{"compound": "layered perovskite Sr2RuO4", "space_group": "I4/mmm", "method": "r2SCAN", "compression modulus [GPa]": 147}
{"compound": "rhombohedral Eu₄Te₃", "space_group": "R3̄m", "method": "r²SCAN+rVV10", "formation enthalpy [eV atom⁻¹]": -1.63}
{"compound": "tetragonal VGaAl₂", "space_group": "I4/mmm", "method": "r²SCAN+rVV10", "formation enthalpy [eV atom⁻¹]": -0.32}
{"compound": "cubic Cs₂NaTlF₆(111) slab", "space_group": "Fm3̄m", "method": "r²SCAN+rVV10", "surface energy [J/m²]": 0.52}
{"compound": "trigonal MgTi₂N", "space_group": "P3̄m1", "method": "r2SCAN", "formation enthalpy [eV atom⁻¹]": -1.01}
{"compound": "monoclinic BaReAsO₇", "space_group": "P2₁", "method": "r2SCAN", "formation enthalpy [eV atom⁻¹]": -2.06}
{"compound": "tetragonal MnPd₁₅S₁₆(110) slab", "space_group": "I4̄", "method": "r2SCAN", "workfunction [eV]": 5.28}
{"compound": "tetragonal CsGdRu₄Si₄", "space_group": "P4/mmm", "method": "r2SCAN", "remark": "the magnetic order is undecided", "net magnetic moment μ [μ_B/atom]": 0.00}
{"compound": "rhombohedral KScSeS", "space_group": "R3m", "method": "r²SCAN+rVV10", "calculated E_gap [eV]": 1.79}
{"compound": "orthorhombic TiTaS", "space_group": "Pmm2", "method": "r2SCAN", "compression modulus [GPa]": 112}
{"compound": "orthorhombic Cu₃Se₂S", "space_group": "Cmcm", "method": "r2SCAN", "net magnetic moment μ [μ_B/atom]": 0.00}
{"compound": "Ba3GeO", "space_group": "Pnma", "method": "HSE06", "calculated E_gap [eV]": 0.64, "observed": "band gap = 0.58 eV (orthorhombic inverse perovskite, ceramic, 300 K, diffuse reflectance)"}
{"compound": "hexagonal TmRhSn", "space_group": "P6̄2m", "method": "r2SCAN", "average volume per atom [Å³ per atom]": 20.2, "observed": "volume = 20.17 Å³/atom (diffraction)"}
{"compound": "monoclinic VWAs₄", "space_group": "C2/m", "method": "r2SCAN", "remark": "the magnetic order is undecided", "net magnetic moment μ [μ_B/atom]": 0.12}
{"compound": "CsAl3Sb2Te2", "space_group": "P42/mmc", "method": "r²SCAN+rVV10", "average volume per atom [Å³ per atom]": 32.8}
{"compound": "KSi", "space_group": "I41/acd", "method": "r²SCAN+rVV10", "formation enthalpy [eV atom⁻¹]": -0.13}
{"compound": "Zn4Ti3Ge3O16", "space_group": "R32", "system": "(01-12) surface", "method": "r2SCAN", "surface energy [J/m²]": 1.90}
{"compound": "orthorhombic Ta₃Nb₄B₄C₄", "space_group": "Immm", "method": "r2SCAN", "rigidity modulus [GPa]": 207, "E [GPa]": 507}
{"compound": "orthorhombic Ta₁₀Ir₂Ga₃", "space_group": "Pnnm", "method": "r2SCAN", "formation enthalpy [eV atom⁻¹]": -0.41}
{"compound": "orthorhombic Cs₂CoO₄", "space_group": "Pnma", "method": "r2SCAN", "mass density [g/cm^3]": 4.42, "cohesive energy [eV atom⁻¹]": 3.71}
{"compound": "WBSe3", "space_group": "P-3m1", "method": "HSE06", "calculated lowest direct bandgap [eV]": 2.05, "calculated E_gap with SO coupling [eV]": 1.45}
{"compound": "Zn3Al6SiP4Se8", "space_group": "P2", "method": "r2SCAN", "r2SCAN electronic dielectric constant": 6.44}
{"compound": "monoclinic LiZn₂Al₂AsS₄", "space_group": "C2", "method": "r2SCAN", "formation enthalpy [eV atom⁻¹]": -1.10}
{"compound": "rhombohedral Sr₂MgCdAs₂Se", "space_group": "R3m", "method": "r2SCAN", "net magnetic moment μ [μ_B/atom]": 0.00}
{"compound": "orthorhombic NbMoFeCoSi₂", "space_group": "Pmn2₁", "method": "r2SCAN", "formation enthalpy [eV atom⁻¹]": -0.47}
{"compound": "monoclinic Ag₂₄RuSb₇O₃₂(110) slab", "space_group": "C2", "method": "r2SCAN", "surface energy [J/m²]": 0.67}
{"compound": "hexagonal beryllium (Be)", "space_group": "P6₃/mmc", "system": "face: (0 0 1)", "method": "r²SCAN+rVV10", "area fraction of {0001} facets in the Wulff shape [%]": 19}
{"compound": "orthorhombic IrSiAs(100) slab", "space_group": "Pmn2₁", "method": "r2SCAN", "workfunction [eV]": 4.82}
{"compound": "Sb8O11", "space_group": "Cm", "method": "G0W0 with spin-orbit coupling", "calculated E_gap [eV]": 3.20}
{"compound": "tetragonal Ca₅Ga₁₉Si(120) slab", "space_group": "I4", "method": "r2SCAN", "workfunction [eV]": 3.98}
{"compound": "orthorhombic Sc₂AlTe(010) slab", "space_group": "Cmcm", "method": "the study of adsorption in HSE06+D4 (starting from r²SCAN's structures)", "energy of adsorption of oxygen from D4-corrected HSE06 [eV]": -0.02}
{"compound": "monoclinic MoTeO₆", "space_group": "P2₁", "method": "r²SCAN+rVV10", "mass density [g/cm^3]": 5.46, "signed distance to the hull of all other phases (positive above) [meV/atom]": 46, "cohesive energy [eV atom⁻¹]": 4.69}